Computed values

DFT-PBEsol run on Pb3Cd2S3Te2 (space group R3m), (11-20) surface, 8.4 Å film finished: VBM depth below vacuum = 4.85 eV
DFT-PBE run on periclase (MgO), (110) surface plane, d_slab = 22.3 Å finished: VBM depth below vacuum = 4.63 eV; vs observed: MgO (Fm-3m): ionisation energy = 6.7 eV (MIES)
DFT-PBEsol run on (110)-oriented zinc blende SiC surface, H-terminated 9.3 Å slab finished: VBM depth below vacuum = 5.07 eV
DFT (LDA) run on (010)-oriented ordered InSb0.5As0.5 surface (space group #8), d_slab = 20.1 Å finished: VBM depth below vacuum = 4.71 eV
DFT-PBE run on (11-20)-oriented Sc2OSeTe surface (space group #160), d_slab = 5.5 Å finished: VBM depth below vacuum = 5.04 eV
HSE03 run on (010)-oriented SnO2 surface (space group #61), d_slab = 14.5 Å finished: VBM depth below vacuum = 9.18 eV; vs observed: SnO2 (P42/mnm): ionisation energy = 8.6 eV
DFT-PBE run on PtSn2SSe5 (space group #8), two-dimensional structure, layer count 1 (remark: doubtful) finished: VBM depth below vacuum = 5.65 eV
DFT-PBEsol run on Pb4SnSe5 (space group I4/mmm), (110) surface, 9.1 Å film finished: VBM depth below vacuum = 4.24 eV
DFT-PBE run on (10-10)-oriented AlSc2N3 surface (space group #164), d_slab = 8.1 Å finished: VBM depth below vacuum = 3.91 eV
PBE+D3(BJ) run on (100)-oriented AlGa4P4As surface (space group #44), d_slab = 5.8 Å finished: VBM depth below vacuum = 5.42 eV
DFT-r2SCAN run on BiPO4 (space group Cmcm), (001) surface, 3.6 Å film finished: VBM depth below vacuum = 7.38 eV
PBE+D3(BJ) run on In4TeSeS2 (space group #8), two-dimensional structure, layer count 1 (remark: doubtful) finished: VBM depth below vacuum = 5.81 eV
DFT-PBEsol run on (010)-oriented ordered Sn0.5Ge0.5N surface (space group #46), d_slab = 7.7 Å finished: VBM depth below vacuum = 4.74 eV
DFT-PBEsol run on (010)-oriented Bi2AgS3Br surface (space group #11), d_slab = 8.0 Å finished: VBM depth below vacuum = 5.17 eV
DFT-PBE run on (11-20)-oriented Pb3S2Se surface (space group #164), d_slab = 8.6 Å finished: VBM depth below vacuum = 4.68 eV
DFT-PBE run on Ruddlesden-Popper Ba2PbO4 (space group I4/mmm), (001) surface, 13.4 Å film finished: VBM depth below vacuum = 4.01 eV
BLYP run on (001)-oriented baddeleyite-type TaNO surface, d_slab = 10.1 Å finished: VBM depth below vacuum = 6.69 eV
DFT-PBE run on InAlSb2 (space group R3m), (11-20) surface, 9.0 Å film finished: VBM depth below vacuum = 4.74 eV
DFT-PBEsol run on (10-11)-oriented corundum-type Ti2O3 surface (space group #167), d_slab = 4.2 Å finished: VBM depth below vacuum = 3.69 eV
RPBE+D3 run on ordered SnSe1.25S0.75, two-dimensional structure (remark: doubtful) finished: VBM depth below vacuum = 6.15 eV
DFT (LDA) run on (110)-oriented cubic GaAs surface, d_slab = 4.0 Å finished: VBM depth below vacuum = 5.43 eV; vs observed: ionisation energy = 5.56 eV ((110) face)
HSE06@PBE run on zinc-blende GaN (space group F-43m), (110) surface, 11.1 Å film finished: VBM depth below vacuum = 6.64 eV; vs observed: GaN (P63mc): ionisation energy = 7.5 eV (p-type; sum of electron affinity and band gap)
PBEsol+D3(BJ) run on (11-20)-oriented ordered Cd0.5Zn0.5S surface (space group #156), d_slab = 5.9 Å finished: VBM depth below vacuum = 6.17 eV
DFT-PBE run on (11-20)-oriented Al2InP3 surface (space group #156), d_slab = 6.0 Å finished: VBM depth below vacuum = 5.52 eV
DFT (LDA) run on (11-20)-oriented GaAgO2 surface (space group #156), d_slab = 6.2 Å finished: VBM depth below vacuum = 6.36 eV
DFT-PBE run on (11-20)-oriented Si3GeSn2 surface (space group #156), H-terminated 4.2 Å slab finished: VBM depth below vacuum = 5.02 eV
DFT-r2SCAN run on Cs2SnBrCl5 (space group I4mm), (100) surface, 3.7 Å film finished: VBM depth below vacuum = 7.15 eV
DFT-HSE06 run on Bi2SSe2 (space group #166), two-dimensional structure, layer count 1 finished: VBM depth below vacuum = 6.42 eV
HSE06@PBE run on CdCl2 (space group #166), two-dimensional structure, 4 ML finished: VBM depth below vacuum = 8.92 eV
TPSS run on CoCl2 (space group P-3m1), sheet, 3 layers finished: VBM depth below vacuum = 6.59 eV
HSE06@PBE run on (0001)-oriented α-quartz SiO2 surface (space group #154), d_slab = 9.1 Å finished: VBM depth below vacuum = 9.73 eV; vs observed: SiO2 (amorphous): ionisation energy = 9.4 eV
HSE06@PBE run on (100)-oriented AlIn2As3 surface (space group #119), d_slab = 8.5 Å finished: VBM depth below vacuum = 5.35 eV